First-principles data

1. La2Ni3 (Cmce): DFT (r2SCAN) E_form -0.3 eV atom⁻¹
2. As5Te7I (Cm): r2SCAN+D3 E_form 0.0 eV atom⁻¹
3. Bi2ClO4Yb (P4/mmm): DFT (r2SCAN) E_form -2.1 eV atom⁻¹
4. AuInTi (Cmcm): DFT (r2SCAN) E_form -0.3 eV atom⁻¹
5. AuInMg (P-62m): DFT-PBE E_form -0.4 eV atom⁻¹
6. Ac2S4SeTi (P21): r2SCAN+rVV10 E_form -2.1 eV atom⁻¹
7. YCuSi (P63/mmc): DFT-PBEsol E_form -0.7 eV atom⁻¹
8. BPPt2S2 (P21): hybrid DFT (HSE06) E_form -0.5 eV atom⁻¹
9. Cs2WO4 (C2/m): DFT (r2SCAN) E_form -2.4 eV atom⁻¹
10. TcBr3 (R-3): r2SCAN+rVV10 E_form -0.5 eV atom⁻¹
11. DyPbRh4 (F-43m): DFT (r2SCAN) E_form -0.4 eV atom⁻¹
12. CaF6Hf (Cmcm): DFT (r2SCAN) E_form -4.1 eV atom⁻¹
13. Mg4TeSe3 (I-42m): r2SCAN+rVV10 E_form -1.3 eV atom⁻¹
14. KLiS2O7 (P1): DFT (r2SCAN) E_form -1.8 eV atom⁻¹
15. NiSSi (Pca21): DFT (r2SCAN) E_form -0.5 eV atom⁻¹
16. FeSiTb (P4/nmm): DFT-PBE E_form -0.6 eV atom⁻¹
17. O2V (Pbcn): DFT (r2SCAN) E_form -2.6 eV atom⁻¹ [lab value: O2V (P21/c): formation enthalpy -715.5 kJ/mol (298 K)]
18. CuPrS2 (P21/c): DFT (r2SCAN) E_form -1.6 eV atom⁻¹
19. CaF6Sr2 (Immm): r2SCAN0 E_form -4.3 eV atom⁻¹
20. ZrCuSiAs-type AsLaOZn (P4/nmm): DFT (r2SCAN) E_form -2.1 eV atom⁻¹
21. BiI2TeTl (P21/m): rev-vdW-DF2 E_form -0.4 eV atom⁻¹
22. Ru8TiW (Amm2), no spin: DFT (r2SCAN) E_form -0.1 eV atom⁻¹
23. CuCrO4 (Cmcm): r2SCAN+rVV10 E_form -1.5 eV atom⁻¹
24. AcS3Y (Pnma): r2SCAN+rVV10 E_form -2.5 eV atom⁻¹
25. MgTe (P63/mmc): hybrid DFT (HSE06) E_form -1.0 eV atom⁻¹ [lab value: MgTe (P63mc): formation enthalpy -208 kJ/mol (powder, tabulated experimental enthalpy)]
26. Fe3Ge2Mn3P (P-62m): DFT (r2SCAN) E_form -0.3 eV atom⁻¹
27. AsF6In (R-3): r2SCAN+rVV10 E_form -2.3 eV atom⁻¹
28. K4P2Zn (R-3m): r2SCAN+rVV10 E_form -0.5 eV atom⁻¹
29. HfLi2Mg2O5 (C2/m): DFT (r2SCAN) E_form -3.0 eV atom⁻¹
30. RbScSnO4 (Pm): hybrid DFT (HSE06) E_form -2.4 eV atom⁻¹
31. FeMnO4Y (P2/m): DFT (r2SCAN) E_form -2.5 eV atom⁻¹
32. CdFeO3 (Cm): DFT (r2SCAN) E_form -1.3 eV atom⁻¹